Computed values

We ran r2SCAN+rVV10 on ordered BaMn2Sb0.5P1.5 in #99 and found that its mean atomic volume is 22.5 Å3/atom.
We ran DFT (r2SCAN) on VWN2 in #194 and found that its mean atomic volume is 9.7 Å3/atom.
When BeH2B2O5 in P21 is calculated with DFT (PBE), the mean atomic volume is 6.9 Å3/atom.
When BaLa2Cl8 in #12 is calculated with DFT (r2SCAN), the mean atomic volume is 27.3 Å3/atom.
When LiBaPdSi2 in #129 is calculated with r2SCAN+rVV10, the mean atomic volume is 20.5 Å3/atom.
When delafossite LaCuO2 in #166 is calculated with DFT (r2SCAN), the mean atomic volume is 18.1 Å3/atom. In the lab, LaCuO2 (R-3m) shows a volume of 18.10 Å³/atom (diffraction).
We ran r2SCAN+rVV10 on AgAuTe4 in P2/c and found that its mean atomic volume is 28.4 Å3/atom. When AgAuTe4 (P2/c) is measured, the volume is 27.76 Å³/atom (diffraction).
We ran DFT (r2SCAN) on SbAsO3 in #14 and found that its mean atomic volume is 16.8 Å3/atom. As measured, it has a volume of 16.33 Å³/atom (diffraction).
We ran DFT (r2SCAN) on Cr5TeI8 in #12 and found that its mean atomic volume is 34.5 Å3/atom.
When ordered Cs0.75Rb0.25Br in #229 is calculated with HSEsol, the mean atomic volume is 37.4 Å3/atom.
We ran r2SCAN+rVV10 on BaCrF6 in #166 and found that its mean atomic volume is 13.6 Å3/atom. When it is measured, the volume is 13.83 Å³/atom (diffraction).
We ran r2SCAN+rVV10 on Hf2Sn2S5 in #12 and found that its mean atomic volume is 24.3 Å3/atom.
We ran r2SCAN+rVV10 on LaAsTe in #11 and found that its mean atomic volume is 29.1 Å3/atom. In experiments on LaAsTe (Pnma), the volume is 28.05 Å³/atom (153 K, diffraction).
We ran optB86b-vdW on antimony telluride iodide in #62 and found that its mean atomic volume is 36.4 Å3/atom. In the lab, SbTeI (C2/m) shows a volume of 34.63 Å³/atom (diffraction).
When Cr(SO4)F in #85 is calculated with r2SCAN+U, the mean atomic volume is 10.7 Å3/atom.
When ZrRu2Be in #225 is calculated with DFT (r2SCAN), the mean atomic volume is 14.2 Å3/atom.